Calculated properties

β-LiSn
functional: r2SCAN meta-GGA
mean atomic volume: 21.2 Å³ per atom
measured: LiSn (P2/m): volume 20.53 Å³/atom (diffraction)